Simulation summary

* tetragonal ordered Mg0.5Zn0.5O (P4/mmm, No. 123), (001) in-plane biaxial strain of +2.4%, no out-of-plane cell relaxation: GGA-PBE calculated lowest direct band-gap energy E_dir 2.538 eV; vs experiment: Mg0.5Zn0.5O (alloy, P63mc): band gap 4.5 eV (film)
* orthorhombic Si2P2O (Cmc2_1, No. 36): GGA-PBEsol calculated energy band gap 1.25 eV